{"formula": "Ca₇Mg₅Te₄O₂₄", "sg": "P1", "xc": "r2SCAN, of the electrons alone, at long wavelengths", "refractive index": 1.854, "birefringence": 0.011}
{"formula": "InSn₂F₅", "sg": "P1̄", "case": "gap: G0W0, wavelength: 589, thickness: 500", "xc": "r2SCAN with independent particles and G0W0's gap, where absorption reaches 1 per μm", "remark": "by direct transitions alone, 0.28 eV above the indirect gap", "photon energy at which absorption reaches 1 per μm [eV]": 5.04}
{"formula": "CaGeP₂S₆", "sg": "Pc", "xc": "r2SCAN+rVV10", "density [g/cm³]": 2.81, "energy above competing phases [meV/atom]": 20, "cohesive energy [eV/atom]": 3.95}
{"formula": "K2VO2F3", "sg": "Pnma", "xc": "r2SCAN+rVV10", "volume [Å³ per atom]": 14.2, "lab value": "volume = 14.84 Å³/atom (diffraction)"}
{"formula": "SrPtSi", "sg": "I4₁md", "xc": "r²SCAN", "net magnetic moment [μB per atom]": 0.00}
{"formula": "rutile iridium oxide", "case": "element: Li", "xc": "r²SCAN", "mean binding energy of Li in the voids [eV per atom]": 1.82, "mean voltage on filling with Li [V]": 1.82, "swelling on filling with Li [%]": 17.8, "Li atoms taken up per formula unit": 1}
{"formula": "BaMgGa", "sg": "Pnma", "xc": "r²SCAN", "remark": "the magnetic order is undecided", "net magnetic moment [μB per atom]": 0.09}
{"formula": "CeCoSi₂", "sg": "Cmcm", "xc": "PBE", "formation energy [eV per atom]": -0.78}